Calculated properties

Q: What does PBE+D3(BJ) give for HfSSe in P63mc, hexagonal (lattice fixed to that of MoSSe)?
A: The DOS near E_F (about ±0.2 eV) is 0.591 states/eV per atom.

Task: estimate the DFT (PBE) result for Pt3Zn3AlIn in Amm2, orthorhombic.
Answer: DOS near E_F (about ±0.2 eV) 0.291 states/eV per atom

Task: estimate the optB86b-vdW result for AuInSTe in R3m, rhombohedral.
Answer: DOS near E_F (about ±0.2 eV) 0.083 states/eV per atom

Task: estimate the DFT-LDA result for MoReS3Se in P3m1, trigonal.
Answer: DOS near E_F (about ±0.2 eV) 0.563 states/eV per atom, spin polarization near the Fermi level 5.67 % and maximum spin magnetic moment on a single atom 0.298 Bohr magnetons

Q: What does r2SCAN meta-GGA give for TiPtSiGe in Pmc21, orthorhombic (ε_biax = +4.5% in the (001) plane, all other strains zero)?
A: The DOS near E_F (about ±0.2 eV) is 0.518 states/eV per atom, the energy relative to the unstrained structure is 54.39 meV atom⁻¹ and the mean biaxial stress (tension positive) is 10.82 GPa.

Task: estimate the DFT (PBE) result for Ga3PBi2 in Imm2.
Answer: DOS near E_F (about ±0.2 eV) 0.088 states/eV per atom

Task: estimate the DFT-LDA result for In2AlAsSb2 in F222, orthorhombic.
Answer: DOS near E_F (about ±0.2 eV) 0.397 states/eV per atom

Task: estimate the r2SCAN meta-GGA result for CoAuInBi in Pmn21 (+4.5% shear strain between [001] and [010]).
Answer: DOS near E_F (about ±0.2 eV) 0.548 states/eV per atom, energy relative to the unstrained structure 4.315 meV atom⁻¹ and shear stress component 1.512 GPa

Q: What does r2SCAN meta-GGA give for WReTe4 in P-6m2, hexagonal (P = 4 GPa)?
A: The DOS near E_F (about ±0.2 eV) is 0.587 states/eV per atom.

Q: What does WC give for HfZr3CN3 in P3m1, trigonal (+2.25% [1-100]/[0001] shear strain)?
A: The DOS near E_F (about ±0.2 eV) is 0.270 states/eV per atom.

Q: What does vdW-DF-cx give for rutile WO2 in P42/mnm, tetragonal?
A: The DOS near E_F (about ±0.2 eV) is 0.297 states/eV per atom.

Task: estimate the DFT (PBE) result for TaCo2 in Fd-3m, cubic (+1% biaxial strain parallel to (111)).
Answer: DOS near E_F (about ±0.2 eV) 1.421 states/eV per atom, spin polarization near the Fermi level -16.60 % and maximum spin magnetic moment on a single atom 0.333 Bohr magnetons

Q: What does LAK give for Ag2Cu3NiSn2 in Amm2, orthorhombic (+2% biaxial strain parallel to (001))?
A: The DOS near E_F (about ±0.2 eV) is 0.383 states/eV per atom.

Task: estimate the DFT (PBEsol) result for Ru.
Answer: DOS near E_F (about ±0.2 eV) 0.790 states/eV per atom

Task: estimate the DFT (PBEsol) result for WVO4 in Cmmm, orthorhombic (+2% biaxial strain parallel to (001)).
Answer: DOS near E_F (about ±0.2 eV) 0.535 states/eV per atom

Q: What does DFT-LDA give for rock-salt HgTe in Fm-3m?
A: The DOS near E_F (about ±0.2 eV) is 0.508 states/eV per atom, the ⟨v_F⟩ is 8.532 10⁵ m/s, the shear modulus (VRH average) is 24.13 GPa, the E_Hill is 66.12 GPa, the isotropic aggregate V_S is 1.506 km/s and the elastic Debye temperature θ_D is 171.5 K.
In the lab, HgTe (F-43m) shows a shear modulus of 14.7 GPa, a Young's modulus of 39.4 GPa (290 K, Hill average from single-crystal stiffnesses) and a Debye temperature of 141.5 K.

Task: estimate the DFT (PBE) result for MgHg2ZnO4 in Pmmm, orthorhombic (P = 16 GPa).
Answer: DOS near E_F (about ±0.2 eV) 0.149 states/eV per atom

Q: What does DFT (PBE) give for TiMoSi2 in P21/m, monoclinic (-2.4% uniaxial strain parallel to [001])?
A: The DOS near E_F (about ±0.2 eV) is 0.448 states/eV per atom.

Q: What does DFT (PBEsol) give for GeSn3 in C2/m, monoclinic (P = 2 GPa)?
A: The DOS near E_F (about ±0.2 eV) is 0.069 states/eV per atom.

Task: estimate the rev-vdW-DF2 result for Al2B2N3As in R3m, rhombohedral (P = 1 GPa).
Answer: DOS near E_F (about ±0.2 eV) 0.098 states/eV per atom

Task: estimate the DFT (PBE) result for Fe3Co in R-3m, rhombohedral (+0.5% uniaxial strain parallel to [11-20]) (remark: doubtful).
Answer: DOS near E_F (about ±0.2 eV) 1.540 states/eV per atom, spin polarization near the Fermi level 13.57 % and energy relative to the unstrained structure 0.172 meV atom⁻¹

Q: What does DFT (PBEsol) give for TaSiC2 in P3m1?
A: The DOS near E_F (about ±0.2 eV) is 0.484 states/eV per atom and the ⟨v_F⟩ is 3.344 10⁵ m/s.

Task: estimate the DFT (PBE) result for CoNi2Si6 in P-3m1 (-4.5% biaxial strain in the (0001) plane).
Answer: DOS near E_F (about ±0.2 eV) 0.187 states/eV per atom, energy relative to the unstrained structure 62.33 meV atom⁻¹ and mean biaxial stress (tension positive) -18.02 GPa

Task: estimate the LAK result for WReS4 in R3m, rhombohedral.
Answer: DOS near E_F (about ±0.2 eV) 0.627 states/eV per atom

Task: estimate the DFT (PBE) result for Pt2GaBi in Pmmn.
Answer: DOS near E_F (about ±0.2 eV) 0.406 states/eV per atom

Q: What does r2SCAN meta-GGA give for Ti2P in P-62m, hexagonal?
A: The DOS near E_F (about ±0.2 eV) is 0.813 states/eV per atom.

Q: What does DFT (PBEsol) give for Ge7C in P3m1, trigonal (+0.8% biaxial strain parallel to (0001)) (remark: doubtful: the k-mesh, or the interpolation on it, may be too coarse)?
A: The DOS near E_F (about ±0.2 eV) is 0.111 states/eV per atom.

Q: What does DFT (PBEsol) give for Ga2NP in P-3m1, trigonal (P = 4.5 GPa)?
A: The DOS near E_F (about ±0.2 eV) is 0.263 states/eV per atom.

Q: What does vdW-DF-cx give for BaGa2H2 in P-3m1, trigonal (+3% strain along [0001], no Poisson relaxation)?
A: The DOS near E_F (about ±0.2 eV) is 0.056 states/eV per atom, the energy relative to the unstrained structure is 3.067 meV atom⁻¹ and the tension-positive uniaxial stress is 1.790 GPa.

Q: What does DFT-LDA give for CoPtCu in P3m1, trigonal (+0.8% biaxial strain parallel to (0001))?
A: The DOS near E_F (about ±0.2 eV) is 0.967 states/eV per atom, the ⟨v_F⟩ is 3.560 10⁵ m/s, the spin polarization near the Fermi level is -61.95 % and the maximum spin magnetic moment on a single atom is 1.690 Bohr magnetons.

Q: What does r2SCAN meta-GGA give for ZrTaAlC in P-3m1, trigonal (lattice fixed to that of TiTaAlC)?
A: The DOS near E_F (about ±0.2 eV) is 0.324 states/eV per atom.

Q: What does DFT (PBEsol) give for PdAl2 in Fm-3m?
A: The DOS near E_F (about ±0.2 eV) is 0.383 states/eV per atom and the ⟨v_F⟩ is 10.59 10⁵ m/s.